Simulation summary

Within DFT-PBE, CrSi (space group P213) is found to have a site magnetic moment (max.) of 0.28 μ_B, a μ_0M_s of 0.15 T, a modulus of the electron spin polarization P(E<sub>F</sub>) of 5 % and an energy by which FM order is favored over the best competing order of 0.0 meV per magnetic atom. K<sub>2</sub>NaNi<sub>3</sub>O<sub>6</sub> (space group P2/m, #10) was studied in r2SCAN+U, where its mean atomic volume equals 13 Å³/atom. GeTa<sub>3</sub>Se<sub>6</sub> (space group P6<sub>3</sub>/mcm, #193) was studied in DFT (r2SCAN), where its formation energy from the elements equals -0.8 eV/atom. Within DFT (r2SCAN), Th<sub>2</sub>Ru<sub>3</sub>Ir<sub>3</sub>B<sub>4</sub> (space group Cmmm, #65) is found to have a mean atomic volume of 14 Å³/atom. YMgGa (space group P-62m) was studied in DFT-PBE, where its formation energy from the elements equals -0.5 eV/atom. BaTl3InPo3 (space group Fmm2) was studied in r2SCAN+rVV10, where its mean atomic volume equals 36 Å³/atom. Within vdW-DF-cx, Zr2NTe2 (space group P-3m1) is found to have a magnetic moment per atom of 0.0 Bohr magnetons per atom. Li<sub>7</sub>B<sub>4</sub>AsO<sub>12</sub> (space group P2, #3) was studied in DFT (r2SCAN), where its mass density equals 3.01 g/cm^3, its energy relative to competing phases equals 120 meV per atom and its cohesive energy per atom equals 5.32 eV/atom. BaSc(BO<sub>3</sub>)(CO<sub>3</sub>) (space group P2<sub>1</sub>/m, #11) was studied in DFT (r2SCAN), where its bulk modulus K equals 85 GPa. LiMgF<sub>3</sub> (space group R3c, #161) was studied in r2SCAN0, where its mean atomic volume equals 10 Å³/atom. Within DFT (r2SCAN), Na5LuO4 (space group C2) is found to have a formation energy from the elements of -2.0 eV/atom. Within r2SCAN+rVV10, LiHoO<sub>2</sub> (space group P2<sub>1</sub>/c, #14) is found to have a modulus of rigidity (G) of 52 GPa and a Young's modulus of elasticity of 136 GPa. Within DFT-PBE, μ-Ta<sub>7</sub>Fe<sub>6</sub> is found to have a mass density of 13.92 g/cm^3, an energy relative to competing phases of -8 meV per atom, a cohesive energy per atom of 6.84 eV/atom and a DOS at the Fermi level of 1.01 per eV per atom. scandium iodide (space group R-3, #148) was studied in DD-r2SCANH with spin-orbit coupling, where its calculated bandgap equals 3.4 eV. Within DFT (r2SCAN), Cs<sub>2</sub>AgYI<sub>6</sub> (space group Fm-3m, #225) is found to have a mass density of 4.60 g/cm^3, an energy relative to competing phases of 18 meV per atom and a cohesive energy per atom of 3.04 eV/atom. Within r2SCAN+U+rVV10, ZnFeInO<sub>4</sub> (space group P2/m, #10) is found to have a mass density of 6.05 g/cm^3 and an energy relative to competing phases of 4 meV per atom. Within a learned potential, which relaxed it where DFT didn't, TiWN3 (space group Cmcm) is found to have a MLIP-relaxed volume of 9.48 Å³/atom, a formation energy E<sub>f</sub> from a purely MLIP-based relaxation of -0.697 eV/atom and an energy above hull after MLIP-only relaxation of 213 meV per atom. Within DFT-PBE, magnesium metavanadate (space group I4/mmm, #139) is found to have a magnetic moment per atom of 0.0 Bohr magnetons per atom. Within hybrid DFT (HSE06), Cs<sub>2</sub>CaMgF<sub>6</sub> (space group Fm-3m, #225) is found to have a mean atomic volume of 17 Å³/atom. Within an independent-particle absorption spectrum (r2SCAN+rVV10, shifted to HSE06's gap), GaSiBr<sub>3</sub> (space group P2<sub>1</sub>/m, #11) (gap: HSE06, wavelength: 589, thickness: 500) is found to have a calculated absorption onset offset E<sub>onset</sub> − E<sub>g</sub> of 0.61 eV, a polarization-dependent absorption edge shift of 0.89 eV, an α at λ = 589 nm of 0.43 per μm, a maximum theoretical power conversion efficiency (PCE) of a solar absorber layer 500 nm thick of 10.4 %, an optical constant n at 589 nm of 2.27 and a double refraction for 589 nm light of 0.104. H5O2Cl (space group P2/m) was studied in optB86b-vdW, where its mean atomic volume equals 11 Å³/atom. Measurements on H5O2Cl (P21/c) find a volume of 9.90 Å³/atom (diffraction). Within r2SCAN+rVV10, KBiTi<sub>2</sub>O<sub>6</sub> (space group I4mm, #107) is found to have a calculated bandgap of 2.9 eV. In the lab, K0.5Bi0.5TiO3 (alloy, P4mm) shows an optical gap of 3.01 eV (ceramic, direct-gap Tauc plot, UV-visible Tauc plot). KCu<sub>3</sub>S<sub>2</sub> (space group P-3m1, #164) was studied in HSEsol, where its magnetic moment per atom equals 0.0 Bohr magnetons per atom. ScNbGe (space group P4/nmm) was studied in DFT (r2SCAN) (remark: the magnetic order is undecided), where its site magnetic moment (max.) equals 0.26 μ_B, its μ_0M_s equals 0.12 T, its modulus of the electron spin polarization P(E<sub>F</sub>) equals 25 % and its energy by which FM order is favored over the best competing order equals 1 meV per magnetic atom.